First-principles data

- NbTi₅O₁₂ (C2/m, no. 12), biaxially strained by -1.6% in the (001) plane: GGA-PBEsol lattice constant a 8.676 Å, lattice constant b 6.465 Å, lattice constant c 7.211 Å, density 4.662 g/cm³, mean distance to the nearest neighbour 1.936 Å, shortest distance from O to its first shell of neighbours 1.903 Å
- As₂S₃, freestanding sheet, in-plane uniaxial ε = +1%, ⊥ shortest lattice translation: GGA-PBEsol lattice constant a 4.081 Å, lattice constant b 11.51 Å, mean distance to the nearest neighbour 2.271 Å, height between the outermost atoms 2.697 Å, shortest distance from S to its first shell of neighbours 2.259 Å, longest distance from S to its first shell of neighbours 2.316 Å
- MoWS₄ (C2/m, no. 12), biaxially strained by -1% in the (100) plane: PBE+D3(BJ) lattice constant a 24.87 Å, lattice constant b 3.120 Å, lattice constant c 5.405 Å, density 6.620 g/cm³, mean distance to the nearest neighbour 2.396 Å, shortest distance from S to its first shell of neighbours 2.394 Å
- Eu₂MgB₂O₆ (R3̄m, no. 166): PBE+U lattice constant a 5.234 Å, lattice constant c 16.27 Å
- AlB3N4 (C2/m), at 2 GPa: r2SCAN+D3(BJ) lattice constant a 25.43 Å, lattice constant b 2.598 Å, lattice constant c 4.448 Å, density 2.615 g/cm³, mean distance to the nearest neighbour 1.491 Å, shortest distance from B to its first shell of neighbours 1.377 Å
- V7Ni6B8 (P6/m): GGA-PBE lattice constant a 8.571 Å, lattice constant c 3.099 Å
- Al3B5As8 (P3m1): r2SCAN+D3(BJ) lattice constant a 3.421 Å, lattice constant c 26.37 Å, density 4.561 g/cm³, mean distance to the nearest neighbour 2.125 Å
- C (Fd3̄m, no. 227), biaxially strained by -0.5% in the (111) plane: GGA-PBEsol lattice constant a 3.546 Å, density 3.580 g/cm³, mean distance to the nearest neighbour 1.534 Å, shortest distance from C to its first shell of neighbours 1.534 Å, longest distance from C to its first shell of neighbours 1.540 Å, strain normal to the (111) plane 0.058 % [observed: unstrained C (diamond, Fd-3m): a = 3.57 Å (experimental reference value), density 3.5 g/cm³ (CVD)]
- La₃Ni₅Ge (Imma, no. 74): GGA-PBE lattice constant a 7.128 Å, lattice constant b 12.80 Å, lattice constant c 7.315 Å
- V₃Co₃C (Fd3̄m, no. 227): GGA-PBE lattice constant a 10.69 Å
- In2AlAs3 (Cc), -1% biaxial strain in the (010) plane: GGA-PBEsol lattice constant a 7.205 Å, lattice constant b 12.71 Å, lattice constant c 7.204 Å, density 5.138 g/cm³, mean distance to the nearest neighbour 2.505 Å, shortest distance from As to its first shell of neighbours 2.447 Å
- InAl₃P₄ (Pm, no. 6), at 0.5 GPa: GGA-PBEsol lattice constant a 6.444 Å, lattice constant b 3.920 Å, lattice constant c 6.792 Å, density 3.094 g/cm³, mean distance to the nearest neighbour 2.378 Å, shortest distance from P to its first shell of neighbours 2.332 Å
- Ni₃Al₄ (C2/m, no. 12): GGA-PBEsol lattice constant a 11.29 Å, lattice constant b 3.841 Å, lattice constant c 4.752 Å, density 4.806 g/cm³, mean distance to the nearest neighbour 2.392 Å, β of the conventional cell 107.7 °
- TiNbO4 (P-4m2): GGA-PBE lattice constant a 3.481 Å, lattice constant c 5.228 Å, density 5.367 g/cm³, mean distance to the nearest neighbour 1.964 Å
- Al₄C₂Ge (R3m, no. 160), at 6 GPa: GGA-PBE lattice constant a 3.177 Å, lattice constant c 33.15 Å, density 3.518 g/cm³, mean distance to the nearest neighbour 2.101 Å, shortest distance from C to its first shell of neighbours 1.864 Å, longest distance from C to its first shell of neighbours 2.103 Å
- 10H-SiC (P3m1), -2% uniaxial strain along [0001]: GGA-PBEsol lattice constant a 3.085 Å, lattice constant c 24.67 Å, density 3.275 g/cm³, mean distance to the nearest neighbour 1.866 Å, shortest distance from Si to its first shell of neighbours 1.863 Å, longest distance from Si to its first shell of neighbours 1.881 Å [observed: unstrained SiC (10H, P3m1): a = 3.08, c = 25.18 Å; unstrained SiC (phase not stated): density 3.16 g/cm³]
- w-BN, biaxially strained by +1.5% in the (0001) plane: GGA-PBEsol lattice constant a 2.580 Å, lattice constant c 4.198 Å, density 3.405 g/cm³, mean distance to the nearest neighbour 1.573 Å, shortest distance from N to its first shell of neighbours 1.573 Å, longest distance from N to its first shell of neighbours 1.580 Å [observed: unstrained BN (w-BN, P63mc): a = 2.55, c = 4.213 Å (298 K, X-ray structural analysis); unstrained BN (wurtzite, P63mc): density 3.48 g/cm³ (300 K)]
- TiWSi4 (Amm2), -3.6% biaxial strain in the (001) plane: r²SCAN lattice constant a 3.711 Å, lattice constant b 3.250 Å, lattice constant c 13.64 Å, density 6.944 g/cm³, mean distance to the nearest neighbour 2.485 Å, shortest distance from W to its first shell of neighbours 2.571 Å
- AgLi₂CuS₂ (P6̄m2, no. 187), at 12 GPa: GGA-PBEsol lattice constant a 3.990 Å, lattice constant c 5.708 Å, density 5.264 g/cm³, mean distance to the nearest neighbour 2.434 Å, shortest distance from Ag to its first shell of neighbours 2.303 Å, longest distance from Ag to its first shell of neighbours 2.303 Å
- Ir2Pd (I4/mmm): GGA-PBEsol lattice constant a 2.720 Å, lattice constant c 11.55 Å, density 19.06 g/cm³, mean distance to the nearest neighbour 2.667 Å, shortest distance from Pd to its first shell of neighbours 2.720 Å, longest distance from Pd to its first shell of neighbours 2.764 Å
- CuFeOTe (P4/nmm), +1.2% biaxial strain in the (001) plane: rev-vdW-DF2 lattice constant a 3.925 Å, lattice constant c 9.487 Å, density 5.974 g/cm³, mean distance to the nearest neighbour 2.298 Å, shortest distance from Cu to its first shell of neighbours 2.622 Å, longest distance from Cu to its first shell of neighbours 2.776 Å
- Sr₆CN₂Te (P4/mmm, no. 123), at 6 GPa: GGA-PBEsol lattice constant a 4.836 Å, lattice constant c 9.782 Å, density 5.033 g/cm³, mean distance to the nearest neighbour 2.613 Å, shortest distance from Sr to its first shell of neighbours 2.413 Å, longest distance from Sr to its first shell of neighbours 2.479 Å
- Ba₂SbTaO₆ (Fm3̄m, no. 225): LDA lattice constant a 8.404 Å, density 7.535 g/cm³, mean distance to the nearest neighbour 2.196 Å, shortest distance from Ta to its first shell of neighbours 1.968 Å, longest distance from Ta to its first shell of neighbours 1.968 Å
- wurtzite MgO (P6₃mc, no. 186), at 6 GPa: GGA-PBEsol lattice constant a 3.441 Å, lattice constant c 4.137 Å, density 3.155 g/cm³, mean distance to the nearest neighbour 1.987 Å, shortest distance from O to its first shell of neighbours 1.987 Å, longest distance from O to its first shell of neighbours 2.069 Å [observed: MgO (periclase, Fm-3m) at ambient pressure: density 3.58 g/cm³ (298 K)]
- In₃As₂Sb (Imm2, no. 44), [100] axis strained uniaxially by -1%: GGA-PBE lattice constant a 4.441 Å, lattice constant b 13.45 Å, lattice constant c 6.361 Å, density 5.385 g/cm³, mean distance to the nearest neighbour 2.708 Å, shortest distance from Sb to its first shell of neighbours 2.826 Å
- SnGeSi₁₄ (P4̄2m, no. 111), [001] axis strained uniaxially by +3%: r²SCAN lattice constant a 5.478 Å, lattice constant c 11.37 Å, density 2.844 g/cm³, mean distance to the nearest neighbour 2.391 Å, shortest distance from Si to its first shell of neighbours 2.375 Å, longest distance from Si to its first shell of neighbours 2.543 Å
- RuCo₁₁ (Pmm2, no. 25), biaxially strained by -1% in the (001) plane: GGA-PBE lattice constant a 2.496 Å, lattice constant b 12.04 Å, lattice constant c 4.402 Å, density 9.408 g/cm³, mean distance to the nearest neighbour 2.457 Å, shortest distance from Co to its first shell of neighbours 2.437 Å
- L12 TaCo₃: GGA-PBEsol lattice constant a 3.587 Å, density 12.87 g/cm³, mean distance to the nearest neighbour 2.537 Å [observed: a = 3.647 Å (α, fcc), density 12.25 g/cm³ (α, Cu3Au type, X-ray density, metastable phase, X-ray diffraction)]
- Sn₃PbSe₂Te₂ (I4/mmm, no. 139), biaxially strained by +3% in the (001) plane: LDA lattice constant a 6.280 Å, density 6.758 g/cm³, longest distance from Se to its first shell of neighbours 3.140 Å, strain normal to the (001) plane -0.269 %
- C54 TiSi₂ (Fddd, no. 70): GGA-PBE lattice constant a 4.812 Å, lattice constant b 8.277 Å, lattice constant c 8.568 Å, density 4.050 g/cm³, mean distance to the nearest neighbour 2.544 Å, shortest distance from Si to its first shell of neighbours 2.536 Å [observed: a = 4.8, b = 8.268, c = 8.552 Å (diffraction, on the paper's own axes), density 4 g/cm³ (orthorhombic)]
- L10 FePd (P4/mmm), at 10 GPa: GGA-PBEsol lattice constant a 2.624 Å, lattice constant c 3.655 Å, density 10.71 g/cm³, mean distance to the nearest neighbour 2.604 Å, shortest distance from Pd to its first shell of neighbours 2.604 Å, longest distance from Pd to its first shell of neighbours 2.624 Å [observed: FePd (L1_0, P4/mmm) at ambient pressure: a = 2.73, c = 3.73 Å (small primitive tetragonal cell)]
- Fe₂Co₃PtNi₆ (Pm, no. 6), biaxially strained by +2% in the (010) plane: GGA-PBEsol lattice constant a 5.088 Å, lattice constant b 3.424 Å, lattice constant c 8.043 Å, density 10.41 g/cm³, mean distance to the nearest neighbour 2.462 Å, shortest distance from Co to its first shell of neighbours 2.447 Å